Calculated properties

Al2BP2As (space group No. 156), substitutional Se on the P site (next to 1 B), substituted fraction x = 1/18 / MS-PBEl / calculated largest gap near E_F 1.413 eV / calculated occupied-unoccupied gap 0.000 eV
orthorhombic Ba2In2O5, substitutional Tl on the In site (4-fold site), 12.5% Tl doping / HSE06 / calculated largest gap near E_F 2.058 eV / calculated occupied-unoccupied gap 2.058 eV [experiment: Ba2In2O5 (Ima2): optical gap 2.94 eV (at an unstated temperature, by diffuse reflectance spectroscopy, on a polycrystal)]
ordered Ga0.75Al0.25As (space group No. 115), substitutional S on the As site (next to 2 Al and 2 Ga), substituted fraction x = 1/16 / r²SCAN / calculated largest gap near E_F 1.061 eV / calculated occupied-unoccupied gap 0.000 eV [experiment: Ga0.75Al0.25As (alloy, F-43m): band gap 1.81 eV (film, 300 K, direct, reflectivity)]
ordered PbSe0.75Te0.25 (space group No. 12) / PBEsol / calculated largest gap near E_F 0.235 eV / calculated occupied-unoccupied gap 0.235 eV
MgZn2O3 (space group No. 6), substitutional Hg on the Zn site (site 4 of 4), substituted fraction x = 1/16 / DD-PBE0 / calculated largest gap near E_F 3.602 eV / calculated occupied-unoccupied gap 3.602 eV [experiment: MgZn2O3 (alloy, P63mc): band gap 3.99 eV (film, optical transmission)]
ramsdellite-type TiO2, substitutional P on the Ti site, substituted fraction x = 1/8 / DD-r²SCANH / calculated largest gap near E_F 2.121 eV / calculated occupied-unoccupied gap 1.956 eV / total magnetization of the cell 1 Bohr magnetons / highest spin moment of any atom 0.675 Bohr magnetons [experiment: undoped TiO2 (phase not stated): band gap 3.0 eV (bulk)]
LaBiO3 (space group R-3), neutral Bi vacancy, 30-atom cell / PBEsol / calculated largest gap near E_F 1.418 eV / calculated occupied-unoccupied gap 0.206 eV
Be2CuGaTe4 (space group No. 121), substitutional Zn on the Ga site, substituted fraction x = 1/4 / HSE06 / calculated largest gap near E_F 1.565 eV / calculated occupied-unoccupied gap 0.000 eV
beta-Al2TiO5 (space group Cmcm), P substituting for Al, 1 in 12 / DD-PBE0 (remark: doubtful) / calculated largest gap near E_F 3.413 eV
CuBO2 (space group I-42d), Al substituting for B, 1 in 10 / DD-RSH-CAM / calculated largest gap near E_F 4.763 eV / calculated occupied-unoccupied gap 4.763 eV
MgBi2Te4 (space group No. 166) / r²SCAN+D3(BJ)-ATM / calculated largest gap near E_F 1.040 eV / calculated occupied-unoccupied gap 1.040 eV
Ba2LaTaO6 (space group R-3), K substituting for La, 1 in 4 / HISS / calculated largest gap near E_F 4.978 eV / calculated occupied-unoccupied gap 0.000 eV / total magnetization of the cell 2 Bohr magnetons / highest spin moment of any atom 0.201 Bohr magnetons
ordered Ga0.875Al0.125P (space group No. 6), neutral Ga vacancy (site 3 of 5), 32-atom supercell / HSE06 / calculated largest gap near E_F 1.315 eV / total magnetization of the cell 3 Bohr magnetons / highest spin moment of any atom 0.391 Bohr magnetons
BaSr2O3 (space group Immm), Ca substituting for Ba, 20% Ca / r²SCAN / calculated largest gap near E_F 3.169 eV / calculated occupied-unoccupied gap 3.169 eV
Ruddlesden–Popper Sr3Ti2O7 (space group I4/mmm), Mo substituting for Ti, 1 in 4 / HSE06 (remark: doubtful: the moment doesn't fit the electron count, so bands are partly filled on this k-mesh) / calculated largest gap near E_F 2.356 eV / calculated occupied-unoccupied gap 0.000 eV / total magnetization of the cell 1.5 Bohr magnetons / highest spin moment of any atom 1.076 Bohr magnetons [experiment: undoped Sr3Ti2O7 (I4/mmm): optical gap 3.22 eV (taken as an indirect gap, at an unstated temperature, by photocurrent spectroscopy)]
Cd8SSe3Te4 (space group P3m1), As substituting for Se (site 2 of 3), 1 in 9 / HSE06 / calculated largest gap near E_F 0.919 eV / calculated occupied-unoccupied gap 0.000 eV
CuC2N3 (space group Cmcm), Co substituting for Cu, 1 in 8 / HSE06+D3(BJ) / calculated largest gap near E_F 2.627 eV / calculated occupied-unoccupied gap 2.627 eV / total magnetization of the cell 2 Bohr magnetons / highest spin moment of any atom 1.712 Bohr magnetons
wurtzite-stannite Cu2ZnGeS4, substitutional Ga on the Ge site, substituted fraction x = 1/4 / r²SCAN / calculated largest gap near E_F 0.998 eV / calculated occupied-unoccupied gap 0.000 eV [experiment: undoped Cu2ZnGeS4 (orthorhombic, Pmn21): band gap 2.1 eV]
Cs2SrSn2S4 (space group No. 12), substitutional Al on the Sn site, substituted fraction x = 1/6 / LDA / calculated largest gap near E_F 0.391 eV / calculated occupied-unoccupied gap 0.000 eV
Ga4AlAs4Sb (space group No. 160), neutral Al-on-Ga antisite defect (site 4 of 4), 30-atom supercell / HSE06 / calculated largest gap near E_F 0.571 eV / calculated occupied-unoccupied gap 0.571 eV
Sc3In3Al2N8 (space group No. 156), substitutional Co on the Al site (site 2 of 2), substituted fraction x = 1/4 / DD-r²SCANH (remark: doubtful) / calculated largest gap near E_F 2.057 eV / calculated occupied-unoccupied gap 2.057 eV
Al6P2As3Sb (space group No. 6), neutral Sb-on-P antisite defect (site 1 of 2), 72-atom supercell / B3PW91 / calculated largest gap near E_F 1.862 eV / calculated occupied-unoccupied gap 1.862 eV
Ga2Se2Te (space group Cc), neutral Te-on-Ga antisite (next to 3 Se and 1 Te), 40-atom cell / DD-RSH-CAM (remark: doubtful) / calculated largest gap near E_F 1.052 eV / calculated occupied-unoccupied gap 1.052 eV
LaYAl2O6 (space group No. 44) / r²SCAN / calculated largest gap near E_F 4.671 eV / calculated occupied-unoccupied gap 4.671 eV
BeHgS2 (space group R3m), neutral Hg vacancy, 28-atom cell / HSE06 / calculated largest gap near E_F 1.792 eV / calculated occupied-unoccupied gap 0.000 eV
BaHfS3 (space group Cmmm) / PBE0 / calculated largest gap near E_F 2.318 eV / calculated occupied-unoccupied gap 2.318 eV
Lu2GeSiO7 (space group No. 8), neutral Cu interstitial, 33-atom supercell / r²SCAN / calculated largest gap near E_F 1.171 eV / calculated occupied-unoccupied gap 0.657 eV
Al2B4N3P3 (space group C222), neutral P vacancy (next to 4 B), 48-atom cell / HSE06 / calculated largest gap near E_F 0.232 eV / calculated occupied-unoccupied gap 0.000 eV
Cd4ZnS3Se2 (space group No. 8), neutral Se vacancy (next to 4 Cd), 30-atom supercell / LDA / calculated largest gap near E_F 1.328 eV / calculated occupied-unoccupied gap 1.328 eV
Bi3InO6 (space group No. 148) / r²SCAN+rVV10 / calculated largest gap near E_F 2.679 eV / calculated occupied-unoccupied gap 2.679 eV
Cs2ZnSnTe4 (space group I-42m), Ge substituting for Sn, 1 in 4 / DD-PBE0 / calculated largest gap near E_F 1.833 eV / calculated occupied-unoccupied gap 1.833 eV
Ca2Bi2O7 (space group No. 74), substitutional Mo on the Bi site (site 2 of 2), substituted fraction x = 1/8 / LDA / calculated largest gap near E_F 0.528 eV / calculated occupied-unoccupied gap 0.000 eV